Simulation summary

We ran HSE on a (1 1 0)-oriented IrRuZrSc surface in F-43m (9.1 Å slab) and found that its vacuum work function is 4.20 eV.

When a neutral I vacancy (site 1 of 2) in Sr4GeTeI2 in P2/m (32-atom host supercell) is calculated with r²SCAN, the average outward displacement of the defect's nearest neighbors is -0.061 Å and the maximum displacement of a host atom from its unrelaxed position is 0.078 Å.

When Ga4In2As3Sb3 in P31m is calculated with GGA-PBEsol, the K0 is 55 GPa.

We ran GGA-PBEsol on In5P2As3 in C2 and found that its cell volume per atom is 27.0 Å3/atom.

When SnIn2GeO7 in Cm is calculated with MACE-MPA-0 (machine-learned potential), the transverse wave speed cT in a polycrystalline solid is 2.708 km s⁻¹ and the Debye temperature from elastic constants is 371.5 K.

We ran GGA-PBEsol on Ni2Fe3Mn in C2/m (remark: doubtful) and found that its polycrystalline P-wave velocity is 6.336 km s⁻¹, its transverse wave speed cT in a polycrystalline solid is 3.628 km s⁻¹ and its Debye temperature from elastic constants is 545.4 K.

When Cu-site Zn (next to 3 Au, 5 In and 6 Ni) in In4Cu2AuNi5 in P3m1 (1 out of 6) is calculated with GGA-PBEsol, the electronic DOS in a window of about ±0.4 eV centered on the Fermi energy is 0.518 states/eV per atom.

We ran LDA on the (100) surface of Sc5Co2In4 in Pbam (3.7 Å film) and found that its electronic DOS in a window of about ±0.2 eV centered on the Fermi energy is 1.247 states/eV per atom and its largest on-site spin moment is 0.000 Bohr magnetons.

We ran GGA-PBEsol on a (11-20) film of Mn2FeCo (about 7 Å thick) (remark: doubtful) and found that its calculated band gap Eg is 0.00 eV.

When Ga3InCu in P21/m is calculated with HSE, the electronic DOS in a window of about ±0.2 eV centered on the Fermi energy is 0.275 states/eV per atom.

When a neutral Au vacancy (site 3 of 4) in Ag2Au9Pd in P4/mmm (24-atom host supercell) is calculated with LDA, the electronic DOS in a window of about ±0.4 eV centered on the Fermi energy is 0.294 states/eV per atom.

We ran PET-OMat-S (machine-learned potential) on a (1 0 0)-oriented beta-MoB surface (6.3 Å slab) and found that its γ_surf is 3.44 J/m2.

When BiSF in Pnma is calculated with HISS, the calculated maximum gap around the Fermi energy is 3.053 eV and the calculated HOMO-LUMO gap is 3.053 eV.

When a (1 0 1)-oriented AgNiPt4 surface in P4/mmm (8.0 Å slab) is calculated with GGA-PBEsol, the electronic DOS in a window of about ±0.2 eV centered on the Fermi energy is 1.456 states/eV per atom, the spin polarisation in the vicinity of the Fermi level is -28.83 % and the largest on-site spin moment is 0.851 Bohr magnetons.

We ran r²SCAN on a neutral F interstitial in MnO2 in Pnnm (24-atom cell, from the pure elements) (remark: doubtful: it includes the strain energy of another functional's geometry) and found that its defect formation energy is 3.33 eV.

We ran GGA-PBEsol on Al4AgNi3 in R3m and found that its electronic DOS in a window of about ±0.2 eV centered on the Fermi energy is 0.859 states/eV per atom, its spin polarisation in the vicinity of the Fermi level is -48.63 % and its largest on-site spin moment is 0.624 Bohr magnetons.

We ran r²SCAN on neutral antisite Zr on the Hf sublattice (site 1 of 2) in ZrHf2Al4C6 in R3m (52-atom supercell, referenced to the pure elements) and found that its defect formation energy is 0.12 eV.

When a neutral Ta vacancy in AlZrTaO6 in P42nm (36-atom cell, from the pure elements) is calculated with r2SCAN+D3(BJ)-ATM (remark: doubtful: it includes the strain energy of another functional's geometry), the defect formation energy is 17.84 eV.

We ran GGA-PBEsol on Cd substituting for Zr in ZrO2 in P42/nmc (1 in 16) and found that its calculated maximum gap around the Fermi energy is 3.874 eV and its calculated HOMO-LUMO gap is 0.000 eV. In experiments on undoped ZrO2 (tetragonal, P42/nmc), the band gap is 5.8 eV.

When Ga substituting for Zn (site 2 of 3) in CsCdZn3As3 in Pmm2 (1 in 12) is calculated with HSE, the calculated HOMO-LUMO gap is 0.000 eV.

We ran HSE on a neutral Zn vacancy in Ti2ZnGa in P4/mmm (32-atom cell, from the pure elements) (remark: doubtful: it includes the strain energy of another functional's geometry) and found that its defect formation energy is 2.15 eV.

When an isolated sheet of HfTe5 in Cm (thickness of 3 layers) is calculated with HSE06+D3, the calculated band gap Eg is 0.65 eV. When bulk HfTe5 (Cmcm) is measured, the band gap is 0.01 eV (single crystal, 4.2 K, magneto-infrared Landau level spectroscopy).

We ran r²SCAN on neutral antisite Ti on the Co sublattice (next to 6 Co, 2 Ru, 2 Ti and 2 W) in Co3Ru3WTi in P4mm (32-atom host supercell) and found that its average outward displacement of the defect's nearest neighbors is 0.063 Å and its maximum displacement of a host atom from its unrelaxed position is 0.175 Å.

When a neutral Te vacancy (next to 4 Zn) in Zn4Cd4S5Te3 in P3m1 (48-atom host supercell) is calculated with r²SCAN, the total spin moment ms of the cell is 0.000 Bohr magnetons and the largest on-site spin moment is 0.000 Bohr magnetons.